Computed values

NbHf2Sb [P4/mmm] by AM05 → density of electronic states g(E) within roughly 0.4 eV on either side of the Fermi level 0.692 states/eV per atom
Cu2AuSiS4 [I-42m], neutral Si vacancy, calculated in a cell of 32 atoms by DFT-HSE06 (remark: doubtful: the average over energy may be far from the value at the Fermi level itself, and can even change the other way) → density of electronic states g(E) within roughly 0.4 eV on either side of the Fermi level 0.440 states/eV per atom
ZrAgZn2 [P4/mmm], Al substituting for Zn, 1 in 16 by DFT-r2SCAN → density of electronic states g(E) within roughly 0.4 eV on either side of the Fermi level 0.509 states/eV per atom
Pd6Y2B [R-3m], (10-11) slab, 9.7-Å-thick slab by DFT-r2SCAN → mean nearest-neighbour distance 2.290 Å, slab thickness between the outermost nuclei 7.365 Å, shortest interatomic distance 2.073 Å
ZnNiMg4 [Fmmm], substitutional Au impurity at the Zn site, substituted fraction x = 1/4 by DFT-r2SCAN → density of electronic states g(E) within roughly 0.4 eV on either side of the Fermi level 0.388 states/eV per atom
AlGaCu2O4 [P-3m1] by DFT-HSE06 → calculated widest gap in the density of states around E_F 2.886 eV, calculated HOMO-LUMO gap 2.886 eV [expt.: CuAl0.5Ga0.5O2 (alloy, R-3m): band gap 2.84 eV (optical absorption)]
Pb3Zr5Sb [P6_3/mcm], neutral Pb-on-Zr antisite defect (8-fold site), calculated in a cell of 36 atoms by DFT-r2SCAN → density of electronic states g(E) within roughly 0.4 eV on either side of the Fermi level 0.533 states/eV per atom
Ti2NbSr3O9 [Cmmm], neutral O vacancy (site 4 of 4), calculated in a cell of 30 atoms by DFT-r2SCAN → density of electronic states g(E) within roughly 0.4 eV on either side of the Fermi level 0.272 states/eV per atom
TiZr2Si2 [P4/mbm], (100) slab, 13.6-Å-thick slab by HISS → calculated E_g 0.00 eV
orthorhombic AgCNS [Pnnm], substitutional Ge impurity at the S site, substituted fraction x = 1/8 by DFT-PBEsol → calculated widest gap in the density of states around E_F 1.003 eV [expt.: AgCNS (C2/c): band gap 3.4 eV (powder, nanostructure, diffuse reflectance)]
NbMo3SSe7 [P3m1], Cl substituting for S, 1 in 4 by GFN1-xTB (tight binding) → density of electronic states g(E) within roughly 0.4 eV on either side of the Fermi level 0.389 states/eV per atom
SnCdBeSiP4 [I-4] by DFT-r2SCAN → mean atomic volume 20.7 Å^3/atom
Zn6Cu5Pt [Immm] by DFT-r2SCAN (remark: doubtful: it relaxed to a cell whose proportions differ from the given one's by over 8%; without LO-TO splitting) → highest phonon wavenumber at q = 0 (without LO–TO splitting) 218 cm^-1
Co3Pd [Pm-3m], (111) surface, 4.1 Å film by DFT-PBEsol → density of electronic states g(E) within roughly 0.2 eV on either side of the Fermi level 1.083 states/eV per atom, near-E_F spin polarization -77.89 %, maximum local spin moment 1.792 Bohr magnetons
Sc3Sb2S [P-3m1], (11-20) slab, 7.8-Å-thick slab by HSEsol+SOC → calculated E_g 0.00 eV
perovskite calcium stannate, (100) slab, 8.5-Å-thick slab by DFT (LDA) (remark: doubtful: it includes the strain energy of another functional's geometry) → surface energy σ 1.57 J/m2
W4Mo3 [C2/m], (001) surface, 5.2 Å film by DFT-r2SCAN → density of electronic states g(E) within roughly 0.2 eV on either side of the Fermi level 1.145 states/eV per atom
rocksaline MoMgN2, substitutional Zr impurity at the Mo site, substituted fraction x = 1/8 by DFT-PBEsol → calculated HOMO-LUMO gap 0.000 eV
WTaN [P4/nmm], (100) slab, 6.1-Å-thick slab by DFT-HSE06 → calculated E_g 0.00 eV
Bi2Y4AsTe [P2/m] by optB88-vdW → density of electronic states g(E) within roughly 0.4 eV on either side of the Fermi level 0.326 states/eV per atom
Mg8Ag2In [Imm2], (010) surface, 14.2 Å film by r²SCAN+D3(BJ) → calculated E_g 0.00 eV
AlCr3 [Pm-3n], substitutional In impurity at the Al site, 12.5% In doping by r²SCAN-L → density of electronic states g(E) within roughly 0.4 eV on either side of the Fermi level 0.714 states/eV per atom
MnCaOS [Cmc2_1] by DD-r²SCANH (remark: not the ground state) → calculated widest gap in the density of states around E_F 3.445 eV, calculated HOMO-LUMO gap 3.445 eV, maximum local spin moment 4.180 Bohr magnetons
InScLi2Te4 [Fdd2] by PET-OMAD-S (machine-learned potential) → mean atomic volume 25.6 Å^3/atom
AlIn6PSb6 [P1], neutral Al-on-Sb antisite defect (site 4 of 6), 28-atom supercell, referenced to the pure elements by DFT-HSE06 (remark: doubtful: it includes the strain energy of another functional's geometry) → E_form 2.43 eV
Al2CuTi [Cm], substitutional W impurity at the Ti site, substituted fraction x = 1/9 by mBEEF → density of electronic states g(E) within roughly 0.4 eV on either side of the Fermi level 0.600 states/eV per atom
ZrSc3 [P6_3/mmc], (0001) slab, 5.1-Å-thick slab by SevenNet-0 (machine-learned potential) → surface energy σ 1.03 J/m2
Pt12CrMg3 [P4/mmm] by DFT-r2SCAN → density of electronic states g(E) within roughly 0.4 eV on either side of the Fermi level 0.814 states/eV per atom, near-E_F spin polarization 12.16 %, maximum local spin moment 3.116 Bohr magnetons
NiLa3Si3 [Imm2] by DFT-PBEsol → calculated E_g 0.00 eV
SrCa4S5 [C2/m], (100) surface, 17.5 Å film by DFT-r2SCAN → CBM depth below vacuum 2.74 eV
ceria (CeO2), neutral O interstitial, supercell size: 48 atoms, chemical potential limit: O-rich by MACE-MPA-0+D3(BJ) (machine-learned potential) → E_form 1.70 eV
Ir4In2CaGe4 [I-42m] by PET-OMAD-S (machine-learned potential) → bulk elastic modulus 145 GPa